Calculated properties

Formula  Space group  Method  Remark  Bulk over shear modulus  Longitudinal sound speed [km/s]  Transverse sound speed [km/s]  Mean sound speed [km/s]  Debye temperature [K]  Minimum lattice thermal conductivity [W/(m K)]  measured
C4H5AgN4S2  #2  r2SCAN+rVV10  -  2.81  2.87  1.41  1.59  205  0.60  -
CuRh2O4  I41/amd  r2SCAN  -  3.79  5.72  2.53  2.85  384  1.2  -
Sr2AuGa3Al4  #115  r2SCAN  metallic, and in good metals electrons carry most of the heat  1.84  4.55  2.55  2.84  306  0.70  -
ordered Sn2.5Ge0.5Sb2  #139  r2SCAN+rVV10  metallic, and in good metals electrons carry most of the heat  2.07  3.81  2.07  2.31  228  0.49  -
NbFeCoGa  #216  r2SCAN  metallic, and in good metals electrons carry most of the heat  1.76  5.96  3.38  3.76  474  1.3  -
Ba2As2Se5  #4  r2SCAN+rVV10  -  1.84  3.15  1.76  1.96  190  0.39  -
Ni3Cu  #65  r2SCAN  metallic, and in good metals electrons carry most of the heat  2.32  5.90  3.09  3.45  466  1.4  -
PtGe2  #2  r2SCAN  metallic, and in good metals electrons carry most of the heat  2.42  4.05  2.09  2.34  266  0.67  -
LaY2Co4Ga2  #12  r2SCAN  metallic, and in good metals electrons carry most of the heat  2.58  4.36  2.20  2.47  277  0.69  -
MgHf2P3  #164  r2SCAN  metallic, and in good metals electrons carry most of the heat  1.56  5.39  3.17  3.51  396  0.94  -
Re7B3  #186  r2SCAN  metallic, and in good metals electrons carry most of the heat  2.51  5.65  2.88  3.23  421  1.2  Debye temperature = 440 K (hexagonal Th7Fe3-type, noncentrosymmetric, calorimetric, heat capacity)
Ho2Co3Si5  #15  r2SCAN  metallic, and in good metals electrons carry most of the heat  1.61  6.10  3.56  3.95  482  1.2  -
clinopyroxene ZnSiO3  #15  r2SCAN  -  1.67  6.07  3.50  3.89  519  1.5  -
In3Te4  #215  r2SCAN+rVV10  metallic, and in good metals electrons carry most of the heat  7.50  2.05  0.69  0.78  70  0.17  -
LaYCrN4  #11  r2SCAN  -  3.12  5.30  2.51  2.83  346  0.97  -
KSnSb  #186  r2SCAN+rVV10  -  1.61  3.31  1.93  2.14  193  0.37  -
MgAl8  #139  r2SCAN  metallic, and in good metals electrons carry most of the heat  1.94  7.25  4.00  4.46  521  1.3  -
Sr7Mn4O12  #14  r2SCAN+U  -  1.72  5.58  3.19  3.55  432  1.1  -
Hf2CrPt9  #123  r2SCAN  metallic, and in good metals electrons carry most of the heat  2.36  4.46  2.32  2.60  309  0.81  -
NiUS3  #62  r2SCAN  -  2.08  4.30  2.32  2.59  291  0.71  -
La3RhGa3Sn2  #189  r2SCAN  metallic, and in good metals electrons carry most of the heat  1.89  3.86  2.15  2.39  244  0.53  -
Ni9GaSb2  P4/mmm  r2SCAN  metallic, and in good metals electrons carry most of the heat  2.21  5.67  3.01  3.37  437  1.2  -
Ta5Mo4  I4/mmm  r2SCAN  metallic, and in good metals electrons carry most of the heat  2.80  4.93  2.42  2.72  316  0.83  -
Sc5SiS5  #12  r2SCAN  metallic, and in good metals electrons carry most of the heat  1.43  7.15  4.30  4.75  523  1.2  -